First-principles data

1. AlCl3 in C2/m: PBE0@PBE computed energy band gap 7.36 eV
2. GaAl3O6 in R-3, (11-20) surface, 4.8-Å-thick slab: GLLB-SC computed minimum direct band gap 6.181 eV; vs measured: GaAl3O6 (alloy, R-3c): band gap 7.88 eV (film, XPS energy-loss onset)
3. YCl3 in C2/m, two-dimensional crystal, thickness 1 layer: PET-OMAD-S+D3(BJ) (machine-learned potential) cleaving energy 0.23 J/m2
4. Ga2PAs in R3m, silicon replacing phosphorus (site 1 of 2), 25% Si-doped: AM05 computed occupied-unoccupied gap 0.000 eV
5. BaSrZrTiO6 in Pmmm: SevenNet-0 (machine-learned potential) (remark: doubtful: the cell and its end members may not have kept one structure) energy of mixing ΔE_mix (reference states: Ba2ZrTiO6 and Sr2ZrTiO6, both in space group P4/mmm) 2.285 meV/atom
6. Ga2Al3Sb5 in Cm, (010) surface, 6.6-Å-thick slab: HSE06@PBE valence band maximum below the vacuum level 5.09 eV
7. Ta2NbIr in Fm-3m, neutral iridium antisite on the niobium site, 32-site supercell: r2SCAN DOS within ~0.4 eV of EF 0.609 states/eV per atom
8. chalcopyrite CdGeP2 in I-42d, Tl substituting for Cd, 1 in 8: PBEsol lattice parameter along the a axis 5.751 Å, unit cell dimension c 10.89 Å, ⟨d⟩ from the doped site to its 4 NNs 2.621 Å, atomic volume change ΔΩ/Ω0 1.542 %